DFT results

DFT (PBE) run on ordered In0.5Ga0.25Al0.25Sb (space group No. 156) finished: bulk modulus B = 41 GPa
DFT (PBEsol) run on BeHg2Te3 (space group No. 156) finished: cell volume per atom = 30.3 Å³ per atom
AM05 run on ruthenium diboride (RuB2) (space group No. 59) finished: cell volume per atom = 8.8 Å³ per atom [experiment: volume = 8.97 Å³/atom (diffraction)]
DFT (PBEsol) run on CuInO (space group No. 67), at 10 GPa finished: cell volume per atom = 13.8 Å³ per atom
WC run on YGdSi4 (space group No. 119) finished: magnetization M = 1.13 μB/atom
DFT (PBEsol) run on half-Heusler PtScSb (space group No. 216) finished: heat of formation = -1.19 eV atom⁻¹
DFT-LDA run on Al3Cu4 (space group No. 12), +2% biaxial strain in the (001) plane finished: density of electronic states g(E) within roughly 0.2 eV on either side of the Fermi level = 0.269 states/eV per atom
DFT (PBEsol) run on ordered HfW0.5Mo1.5N3 (space group No. 156), at 6 GPa finished: cell volume per atom = 10.2 Å³ per atom
DFT (PBEsol) run on PdAu (space group R-3m), +0.5% biaxial strain in the (0001) plane finished: a = 2.847 Å, c-axis length = 13.69 Å, mass per unit volume = 15.73 g/cm³, mean NN distance = 2.812 Å, distance from gold to the closest atom in its first coordination shell = 2.812 Å, longest Au bond length in the first coordination shell = 2.847 Å
MACE-MPA-0 (machine-learned potential) run on RuMgO3 (space group No. 148) (remark: doubtful: it relaxed to a cell whose proportions differ from the given one's by over 8%) finished: cell volume per atom = 10.8 Å³ per atom
DFT (PBE) run on InKBrI (space group No. 160), at 1.5 GPa finished: a = 4.737 Å, c-axis length = 23.34 Å, mass per unit volume = 3.962 g/cm³, mean NN distance = 3.301 Å, mean In-site bond distance (CN = 6) = 3.365 Å
PET-OMAD-S (machine-learned potential) run on MoZrN2 (space group No. 166) finished: cell volume per atom = 10.7 Å³ per atom
MACE-MPA-0 (machine-learned potential) run on Ni2Co3Ru5 (space group No. 65) finished: lowest zone-center optical phonon frequency (negative if imaginary) = 99.76 1/cm
DFT (PBE) run on red copper oxide (Cu2O) (space group No. 224), +1.5% uniaxial strain along [111] (remark: without LO-TO splitting) finished: maximum zone-center phonon frequency (no LO-TO splitting) = 617 1/cm [experiment: unstrained Cu2O (Pn-3m): highest zone-centre phonon = 79 meV (Γ4- (Γ15-) mode)]
HSE03 run on ScNa3F2Br4 (space group No. 139) finished: calculated Eg (direct) = 4.805 eV
PW91 run on VTiGe2 (space group No. 65) finished: density of electronic states g(E) within roughly 0.2 eV on either side of the Fermi level = 0.688 states/eV per atom, average Fermi velocity = 3.165 10⁵ m/s
HSE06@PBE run on LiCH3O3 (space group Pna21), -1.5% biaxial strain in the (001) plane finished: calculated Eg (direct) = 7.216 eV
revPBE run on TaNb4N5 (space group C2/m) finished: calculated energy gap = 0.00 eV
DFT (PBE) run on In7P3Sb4 (space group No. 44) finished: cell volume per atom = 31.9 Å³ per atom
r2SCAN meta-GGA run on ordered Sn0.1Si0.4Ge0.5 (space group No. 119) (remark: without LO-TO splitting) finished: maximum zone-center phonon frequency (no LO-TO splitting) = 404 1/cm
rev-vdW-DF2 run on PbSiAs2 (space group No. 160) finished: cell volume per atom = 29.1 Å³ per atom
SevenNet-0 (machine-learned potential) run on MoRuN2 (space group No. 166) finished: cell volume per atom = 10.2 Å³ per atom
DFT (PBEsol) run on VAlTe4 (space group No. 82) finished: heat of formation = -0.08 eV atom⁻¹
DFT-LDA run on Sn2NiAg5 (space group No. 25), +0.8% uniaxial strain along [001] finished: a = 4.574 Å, b = 5.666 Å, c-axis length = 5.144 Å, mass per unit volume = 10.41 g/cm³, mean NN distance = 2.761 Å, distance from tin to the closest atom in its first coordination shell = 2.683 Å